Q: What does PBE give for Au (Fm-3m)?
A: The D_calc is 18.01 g/cm³, the average nearest-neighbor distance ⟨dNN⟩ is 2.950 Å, the a-axis lattice constant is 4.173 Å and the average distance from the Au site to its 12 nearest neighbors is 2.950 Å.
Experimentally, Au (Fm-3m) has a density of 19.3 g/cm³ (pure) and a = 4.078 Å (fcc, 298 K).

Q: What does PBEsol give for monoclinic Ta3VSe10 (Cm)?
A: The D_calc is 5.833 g/cm³, the average nearest-neighbor distance ⟨dNN⟩ is 2.394 Å, the a-axis lattice constant is 12.30 Å, the b-axis length is 6.589 Å, the unit cell dimension c is 10.94 Å and the lattice angle β of the conventional cell is 117.3 degrees.